{"compound": "Lu1 Pb1", "space_group": "#141", "method": "PBEsol+SOC", "DOS within ~0.2 eV of EF [states/eV per atom]": 0.332}
{"compound": "MgHgS2", "space_group": "Cm", "system": "-1% biaxial strain in the (001) plane", "method": "r2SCAN", "atomic volume [Å^3/atom]": 24}
{"compound": "CdCoF5", "space_group": "Immm", "system": "spins alternating (110) planes", "method": "HSE06", "calculated energy band gap [eV]": 4.0}
{"compound": "Bi1 S1 Te1", "space_group": "#12", "system": "+2% (001) biaxial strain, out-of-plane dimension fixed", "method": "PET-OMAD-S (machine-learned potential)", "strain energy [meV atom⁻¹]": 4.442, "average in-plane stress (tensile positive) [GPa]": 1.121}
{"compound": "BiTlF6", "space_group": "Fm-3m", "system": "-1.2% uniaxial strain along [001]", "method": "HLE17", "electron effective mass [m0]": 0.51}
{"compound": "Fe1 O6 Sr2 W1", "space_group": "#225", "system": "magnetic moments reversed on every other (001) plane", "method": "PBEsol", "DOS within ~0.4 eV of EF [states/eV per atom]": 0.506, "largest single-site spin moment (m_max) [Bohr magnetons]": 1.973, "energy difference E − E(FM start) [meV per Fe atom]": 74.26, "experimental value": "Fe1 O6 Sr2 W1 (P21/c): ordered moment 3.86 μB (for Fe, 10 K, neutron powder diffraction)"}
{"compound": "Cr3Ni", "space_group": "Pm-3n", "system": "-1% biaxial strain in the (001) plane", "method": "r2SCAN", "ρ_calc [g cm⁻³]": 8.214, "mean NN distance [angstrom]": 2.269, "shortest Ni nearest-neighbour distance [angstrom]": 2.465, "longest Ni bond length in the first coordination shell [angstrom]": 2.491, "(001) out-of-plane strain [%]": 0.671}
{"compound": "SrMoO3", "space_group": "Imma", "system": "+0.8% biaxial strain in the (001) plane", "method": "HSE03", "calculated energy band gap [eV]": 0.0}
{"compound": "V2Pt2Se7Te", "space_group": "P3m1", "system": "spins alternating (10-10) planes", "method": "rVV10", "DOS within ~0.4 eV of EF [states/eV per atom]": 0.585, "largest single-site spin moment (m_max) [Bohr magnetons]": 1.257, "energy relative to the solution obtained from ferromagnetic initial spins [meV per V atom]": 45.65}
{"compound": "Br2 La2 Sn1", "space_group": "#166", "system": "under biaxial strain of -1% in the (0001) plane", "method": "r2SCAN", "calculated direct band gap [eV]": 0.582}
{"compound": "Li7 O6 Ta1", "space_group": "#146", "system": "+2.25% shear deformation between [0001] and [11-20]", "method": "DSH", "calculated energy band gap [eV]": 7.8}
{"compound": "Ni8N", "space_group": "Fm-3m", "system": "no spin", "method": "TASK", "calculated energy band gap [eV]": 0.0}
{"compound": "As3 Sb1 Te6", "space_group": "#11", "method": "PBEsol", "remark": "doubtful: it relaxed to a cell whose proportions differ from the given one's by over 8%", "atomic volume [Å^3/atom]": 30}
{"compound": "Bi1 F1 S1", "space_group": "#156", "method": "HSE06+D3(BJ)", "remark": "doubtful: it includes the strain energy of another functional's geometry", "formation energy from the elements [eV per atom]": -1.3}
{"compound": "InSnBi", "space_group": "Pnma", "method": "MACE-MPA-0 (machine-learned potential)", "remark": "without LO-TO splitting", "highest Γ-point phonon frequency [1/cm]": 91}
{"compound": "RbPbTe2", "space_group": "I4/mcm", "method": "HSE06", "remark": "doubtful: it includes the strain energy of another functional's geometry", "formation energy from the elements [eV per atom]": -0.6}